{"compound": "LiSr2NiO4", "space_group": "I4/mmm", "method": "r²SCAN+U", "magnetization M [μB per atom]": 0.0}
{"compound": "radium technetium iodide RaTcI₆", "space_group": "R3̄m, rhombohedral", "method": "r²SCAN with spin-orbit coupling, self-consistent", "K (self-consistent r2SCAN+SOC) [MJ/m³]": 0.89, "E_MCA per magnetic atom (self-consistent r2SCAN+SOC) [meV]": 1.770}
{"compound": "Mn₃CrPN₅", "space_group": "P2₁, monoclinic", "method": "r²SCAN", "maximum local moment m_max [μB]": 3.76, "magnetic polarization J [T]": 0.21, "ferromagnetic stabilization energy relative to the lowest competing magnetic order [meV per magnetic atom]": -219}
{"compound": "TlAgCd2Se4", "space_group": "I-4", "method": "r²SCAN+rVV10", "magnetization M [μB per atom]": 0.0}
{"compound": "Cs₃CoO₃(O₂)", "space_group": "P1̄, triclinic", "method": "r²SCAN+U", "theoretical Eg [eV]": 0.9}
{"compound": "RbPtP", "space_group": "P63/mmc", "method": "r²SCAN+rVV10", "density [g/cm^3]": 6.89, "ΔE vs. competing phases [meV atom⁻¹]": 132, "E_coh [eV per atom]": 4.06, "electronic density of states at the Fermi level N(EF) [per eV per atom]": 0.73}
{"compound": "cesium lithium hafnium telluride Cs₂Li₂HfTe₄", "space_group": "C222, orthorhombic", "method": "r²SCAN+rVV10", "ΔHf [eV per atom]": -1.2}
{"compound": "lanthanum gallium iodide La₂GaI₂", "space_group": "P3̄m1, trigonal", "method": "vdW-DF-cx", "magnetization M [μB per atom]": 0.0}
{"compound": "cesium copper chloride CsCu₂Cl₃", "space_group": "Cmcm, orthorhombic", "experiment": "CsCu2Cl3 (Cmcm): optical gap 4.33 eV (film, 90 K, optical absorption)", "method": "HSE06", "theoretical minimum direct band gap [eV]": 3.69}
{"compound": "NaLiSi₃O₇", "space_group": "C222₁, orthorhombic", "method": "DD-r²SCANH", "theoretical Eg [eV]": 9.0}
{"compound": "lutetium platinum silicide Lu₃Pt₅Si", "space_group": "P6̄2m, hexagonal", "method": "PBE", "density [g/cm^3]": 15.26, "ΔE vs. competing phases [meV atom⁻¹]": 28, "E_coh [eV per atom]": 6.14, "electronic density of states at the Fermi level N(EF) [per eV per atom]": 0.47}
{"compound": "lithium copper iron fluoride LiCuFeF₆", "space_group": "Pc, monoclinic", "method": "r²SCAN", "theoretical minimum direct band gap [eV]": 1.19}